With WC, we obtain for Cs in #229 a density of states within about 0.2 eV of the Fermi level of 1.287 states/eV per atom and a mean Fermi velocity of 5.576 10⁵ m/s.
Measurements on NaCuO2 (C2/m) find a volume of 11.45 Å³/atom (diffraction). With DFT (PBEsol), we obtain for NaCuO₂ in #63 a volume of 13 Å³/atom.
When CdS (F-43m) is measured, the band gap is 2.4 eV (zincblende, 300 K, direct). Calculations on cubic CdS in #216 with DFT-LDA yield a computed smallest direct gap of 0.937 eV.
Calculations on SnPb₂CGe₂ in #119 with LAK yield a formation energy of 0.7 eV/atom.
In the lab, PbZrO3 (Pbam) at ambient pressure shows a volume of 14.27 Å³/atom (100 K, diffraction). Calculations on PbZrO3 in Pm-3m (at 5 GPa) with DFT (PBE) yield a volume of 14 Å³/atom.
Calculations on LuSbPNF2 in Pm (+1.6% biaxial strain in the (010) plane) with PET-OMat-S (machine-learned potential) yield a volume of 19 Å³/atom.
Calculations on TaWMo₆ in #6 with DFT (PBEsol) yield a shortest distance from Ta to its first shell of neighbours of 2.732 Å and a longest distance from Ta to its first shell of neighbours of 2.760 Å.
Calculations on La2ZnTiO6 in Fm-3m with rVV10+U (remark: doubtful) yield a hole mass (harmonic mean over directions) of 0.852 m_e.
Calculations on rock-salt CaTe in Fm-3m (+2% uniaxial strain along [001], other dimensions held) with PET-MAD-S 1.6 (machine-learned potential) yield an energy relative to the unstrained cell of 3.372 meV/atom and a uniaxial stress, positive in tension of 1.588 GPa.
With r2SCAN meta-GGA, we obtain for Li₃YBr₆ in #225 an electron effective mass of 0.47 m_e.
Calculations on B₂AsSb in #160 with HSE06@PBE yield a computed band gap of 1.3 eV.
Calculations on ordered CdS₀.₅Se₀.₅ in #31 with PBE+D3(BJ) yield a volume of 27 Å³/atom.
Calculations on ordered W₀.₅Mo₀.₅O₃ in #35 with HSE06@PBE yield a computed band gap of 2.7 eV.
Calculations on AgCuCr₂Se₄ in #8 with MACE-MPA-0 (machine-learned potential) (remark: without LO-TO splitting) yield a highest zone-center phonon of 256 cm-1.
Calculations on a two-dimensional (2D) nanosheet of WCrO₆ with r2SCAN+rVV10 (remark: doubtful) yield an electron affinity of 8.1 eV.
With HSE06@PBE, we obtain for ordered GaP₀.₆₂₅As₀.₃₇₅ in #6 (+1.5% biaxial strain in the (100) plane, other dimensions held) a computed band gap of 1.5 eV.
With PET-MAD-S 1.6 (machine-learned potential), we obtain for ZrTi4N5 in Immm a volume of 10 Å³/atom.
When unstrained La2O3 (P-3m1) is measured, the static permittivity is 30 (approximate). With DFT (PBEsol), we obtain for hexagonal La₂O₃ (+1.5% biaxial strain in the (10-10) plane, other dimensions held) a static dielectric constant of 31.
With PW91, we obtain for CdTiSb₂ in #160 (remark: doubtful: it includes the strain energy of another functional's geometry) a formation energy of 0.1 eV/atom.
Measurements on Fe0.5Ni0.5 (alloy, Fm-3m) find a saturation moment per atom of 1.65 μB (magnetisation). With DFT (PBE), we obtain for FeNi in Pm-3m a magnetic moment of 1.7 μB/atom.
With DFT-LDA, we obtain for YAlO₃ in #140 (at 16 GPa) a computed band gap of 3.6 eV.
Calculations on ZnSiN₂ in #160 with GW (G₀W₀@PBE) yield a computed band gap of 1.8 eV.
Experiment gives unstrained HfB2 (P6/mmm) a volume of 9.90 Å³/atom (diffraction). Calculations on AlB2-type HfB2 in P6/mmm (-3% uniaxial strain along [0001]) with DFT (PBEsol) yield a volume of 10 Å³/atom.
Calculations on ordered AlP₀.₂₅As₀.₅Sb₀.₂₅ in #156 with PET-MAD-S 1.6 (machine-learned potential) yield a bulk modulus of 66 GPa.
Calculations on AsSI in Pnma (-2% biaxial strain in the (001) plane) with PBE0@PBE yield a computed band gap of 2.6 eV.
Calculations on Y₂GaBN₄ in #156 (at 3 GPa) with DFT (PBE) yield a lattice constant a of 3.456 Å, a lattice constant c of 10.54 Å, a density of 4.788 g/cm³, a mean distance to the nearest neighbour of 1.886 Å and a mean distance from the B site to its 4 nearest neighbours of 1.888 Å.
Calculations on ordered Sr₀.₅Ba₀.₅RuO₃ in #225 with DFT (PBE) yield a lattice constant a of 8.012 Å, a density of 6.756 g/cm³, a mean distance to the nearest neighbour of 2.169 Å, a shortest distance from Ru to its first shell of neighbours of 2.003 Å and a longest distance from Ru to its first shell of neighbours of 2.003 Å.
Calculations on WReO₆ in #123 with DFT-LDA (remark: doubtful) yield a volume of 13 Å³/atom.
With r2SCAN+D3(BJ), we obtain for NaLiO in #216 (remark: doubtful: it includes the strain energy of another functional's geometry) a formation energy of -1.6 eV/atom.
Calculations on ZnP2O6 in Cc with DFT (PBEsol) yield a shortest distance from P to its first shell of neighbours of 1.488 Å and a longest distance from P to its first shell of neighbours of 1.615 Å.
With MACE-MPA-0 (machine-learned potential), we obtain for PtCuIn in F-43m (remark: without LO-TO splitting) a highest zone-center phonon of 193 cm-1.
With PBE+D3, we obtain for ordered Sn₀.₂₅Ge₀.₆₂₅Si₀.₁₂₅ in #40 a computed band gap of 0.0 eV.